Simulation summary

distrontium stannate [Pbam, No. 55], In on the Sn site, on 1 of 4 sublattice sites
functional: r2SCAN
lattice constant a: 6.110 Å
lattice constant b: 10.06 Å
lattice constant c: 3.400 Å
mean distance from the doped site to its 6 nearest neighbours: 2.215 Å
change in volume per atom: 0.820 %

scheelite-type LuVO4 [I41/a], Y substituting for Lu, 1 in 4
functional: r2SCAN
lattice constant a: 4.984 Å
lattice constant c: 11.04 Å
mean distance from the doped site to its 8 nearest neighbours: 2.353 Å
change in volume per atom: 1.063 %

permingeatite (Cu3SbSe4), Hg on the Cu site (site 2 of 2), on 1 of 12 sublattice sites
functional: r2SCAN
lattice constant a: 5.720 Å
lattice constant c: 11.38 Å
mean distance from the doped site to its 4 nearest neighbours: 2.657 Å
change in volume per atom: 2.776 %

A15 niobium stannide, Si on the Sn site, on 1 of 8 sublattice sites
functional: r2SCAN
lattice constant a: 5.278 Å
mean distance from the doped site to its 12 nearest neighbours: 2.847 Å
change in volume per atom: -1.333 %

Ca2YPt9 [C2/m, No. 12], Sr on the Ca site, on 1 of 6 sublattice sites
functional: r2SCAN
lattice constant a: 9.277 Å
lattice constant b: 5.356 Å
lattice constant c: 9.413 Å
mean distance from the doped site to its 16 nearest neighbours: 3.253 Å
change in volume per atom: 0.590 %

CoSb2-type rhodium diphosphide
functional: HSE06
lattice constant a: 5.715 Å
lattice constant b: 5.774 Å
lattice constant c: 5.814 Å
density: 6.191 g/cm³
mean distance to the nearest neighbour: 2.236 Å
β of the conventional cell: 112.8 °
measured: a = 5.74, b = 5.79, c = 5.83 Å (powder, on the paper's own axes), density = 6.12 g/cm³ (arsenopyrite, 298 K)

CoGaSn [F-43m, No. 216]
functional: r2SCAN
lattice constant a: 5.877 Å

ordered ScAs0.25Sb0.75 [Cmmm, No. 65], Sn on the Sb site (site 2 of 2), on 1 of 12 sublattice sites
functional: r2SCAN
lattice constant a: 8.203 Å
lattice constant b: 11.57 Å
lattice constant c: 4.078 Å
mean distance from the doped site to its 6 nearest neighbours: 2.887 Å
change in volume per atom: 0.050 %

Pt4Pd3Al [C2/m, No. 12], Zn on the Al site, on 1 of 4 sublattice sites
functional: r2SCAN
lattice constant a: 5.528 Å
lattice constant b: 5.528 Å
lattice constant c: 8.241 Å
mean distance from the doped site to its 12 nearest neighbours: 2.734 Å
change in volume per atom: 0.011 %

BiInNi2O6 [R3, No. 146], Pb on the Bi site, on 1 of 4 sublattice sites
functional: r2SCAN
lattice constant a: 5.322 Å
lattice constant c: 13.48 Å
mean distance from the doped site to its 6 nearest neighbours: 2.228 Å
change in volume per atom: 2.065 %

Ag2BiInS4 [Pmn21, No. 31], Sn on the In site, on 1 of 4 sublattice sites
functional: r2SCAN
lattice constant a: 9.089 Å
lattice constant b: 6.829 Å
lattice constant c: 6.677 Å
mean distance from the doped site to its 4 nearest neighbours: 2.525 Å
change in volume per atom: 0.592 %

Al6P4AsSb [Pm, No. 6], Ge on the P site (site 4 of 4), on 1 of 16 sublattice sites
functional: r2SCAN
lattice constant a: 6.937 Å
lattice constant b: 3.951 Å
lattice constant c: 9.783 Å
mean distance from the doped site to its 4 nearest neighbours: 2.421 Å
change in volume per atom: 0.487 %